Simulation summary

According to TASK, a (0001)-oriented surface of trigonal Sr₃As₂ (P3̄m1, no. 164) (20.2 Å thick film) has an ionization energy of 2.67 eV.

According to PBE0, the V(Ag)⁰ defect (site 2 of 2) in monoclinic Sc₃PdAg₃O₈ (C2/m, no. 12) (simulation box of 30 atoms) has a computed gap between filled and empty levels of 0.000 eV, a net spin moment of the cell of 1 μB and a largest spin moment on one atom of 0.165 μB.

According to LAK, orthorhombic TiCuAg₃Al (Amm2, no. 38) (remark: doubtful: it includes the strain energy of another functional's geometry) has an energy of mixing from TiCu4Al and TiAg4Al in the Cmmm structure of 50.33 meV/atom.

According to DFT (r2SCAN), In substituting for Si in Lu2Si2O7 (C2/m) (1 in 8) has a computed widest gap near the Fermi level of 4.495 eV and a computed gap between filled and empty levels of 0.229 eV. When undoped Lu2Si2O7 (C2/m) is measured, the optical gap is 7.15 eV (10 K, exciton peak in synchrotron VUV luminescence excitation).